{"compound": "tetragonal AgCuIn2S4", "space_group": "I-4", "system": "(100) slab, 14.0 Å thick", "method": "MACE-MPA-0 (machine-learned potential)", "surface energy per unit area [J/m²]": 0.72}
{"compound": "InP", "system": "(110) slab, 8.4 Å thick", "method": "PBE+D3(BJ)", "electron affinity (EA) [eV]": 4.03, "measured": "electron affinity 4.38 eV (single crystal, (110) face, photoelectric threshold minus gap)"}
{"compound": "TaWN2", "space_group": "Pmm2", "system": "under +1% of biaxial strain in the (010) plane ({11-20} on the underlying hexagonal axes)", "method": "PBE", "a [angstrom]": 2.897, "unit-cell parameter b [angstrom]": 2.922, "lattice parameter c [angstrom]": 5.091}
{"compound": "trigonal MgSnN2", "space_group": "P3m1", "system": "(11-20) slab, 6.9 Å thick", "method": "PBE", "mean nearest-neighbor separation [angstrom]": 2.025, "slab thickness d between the centres of the outermost atoms [angstrom]": 5.282, "separation of the closest pair of atoms [angstrom]": 1.960}
{"compound": "NiCrO4", "space_group": "Cmcm", "method": "MACE-MPA-0 (machine-learned potential)", "V/N [Å³ per atom]": 12.3, "measured": "volume 11.51 Å³/atom (diffraction)"}
{"compound": "W3Ge2Si4", "space_group": "C2/m", "system": "(010) surface, 9.2 Å film", "method": "PBE", "E_vac − E_F [eV]": 4.41}
{"compound": "rock-salt SrTe", "space_group": "Fm-3m", "system": "(110) slab, 4.7 Å thick", "method": "PBEsol", "surface energy per unit area [J/m²]": 0.54}
{"compound": "tetragonal Tl2SbBi", "space_group": "P4/mmm", "system": "S substituting for Bi (S_Bi), on 1 of 8 sublattice sites", "method": "PBEsol", "density of states within about 0.4 eV of the Fermi energy [states/eV per atom]": 0.528}
{"compound": "ZrSnS3Te", "space_group": "P3m1", "system": "Al substituting for Sn (next to 6 S), 1 in 6", "method": "PBE+D3(BJ)", "a [angstrom]": 3.689, "lattice parameter c [angstrom]": 23.90, "average nearest-neighbor distance at the 6-coordinate dopant site [angstrom]": 2.468, "volumetric strain based on volume per atom [%]": -2.550}
{"compound": "PtRu2GaAl2", "space_group": "Cmmm", "system": "(100) surface, 10.6 Å film", "method": "LDA", "density of states at the Fermi level [states/eV per atom]": 0.431}
{"compound": "cubic VNiSi", "space_group": "F-43m", "method": "PBEsol", "a [angstrom]": 5.420}
{"compound": "scotlandite (PbSO3)", "method": "r2SCAN", "V/N [Å³ per atom]": 14.7, "measured": "volume 14.77 Å³/atom (diffraction)"}